First-principles data

Compound & Symmetry & System & Method & Remark & Result & lab value \\
\hline
WC-type CrC & P-6m2 & -3% biaxial strain in the (0001) plane, other dimensions held & PBE & without LO-TO splitting & highest phonon wavenumber at q = 0 (without LO–TO splitting) 653 cm^-1 & - \\
Rh & - & - & r²SCAN & - & lattice constant a 3.805 Å; mass density 12.41 g/cm³; mean nearest-neighbour distance 2.690 Å & a = 3.804 Å (fcc), density 12.41 g/cm³ (wrought metal) \\
Cd5SeTe4 & I4/mmm & - & PBEsol & - & C33 97.03 GPa; C44 18.45 GPa; Hill-averaged Poisson ratio 0.320; longitudinal sound speed in the polycrystalline material 3.487 km s⁻¹; transverse wave speed cT in a polycrystalline solid 1.793 km s⁻¹; θD from the mean sound velocity 201.5 K & - \\
zinc-blende AlP & F-43m & - & rSCAN & - & mean atomic volume 20.5 A^3/atom & - \\
Si7C6Ge & Imm2 & - & PBE & - & density of states within about 0.4 eV of the Fermi energy 0.072 states/eV per atom & - \\
MgGeN2 & R3m & +1.6% biaxial strain in the (0001) plane, other dimensions held & r²SCAN & - & computed band-gap energy 0.42 eV & MgGeN2 (Pna21): band gap 4.28 eV (film, optical transmittance) \\
InVCSn & P3m1 & 0.5 GPa & PBE & - & net magnetization 0.14 μ_B/atom & - \\
Ti3VB4 & Pm & - & LAK & - & density of states within about 0.2 eV of the Fermi energy 0.439 states/eV per atom & - \\
TaNbN2 & Imm2 & - & LDA & - & frequency of the lowest Γ-point optical mode (negative values denote imaginary frequencies) 198.7 cm^-1 & - \\
Sn3SiGe5C9 & P31m & (0001)-plane biaxial strain: -1% & PBEsol & - & average electron effective mass 0.32 m_e & - \\
La2TiAlSe6 & P4/mmm & - & PBE & - & computed band-gap energy 0.00 eV & - \\
W3Mn3B4 & Amm2 & +2% uniaxial strain along [001] & optB86b-vdW & - & net magnetization 0.50 μ_B/atom & - \\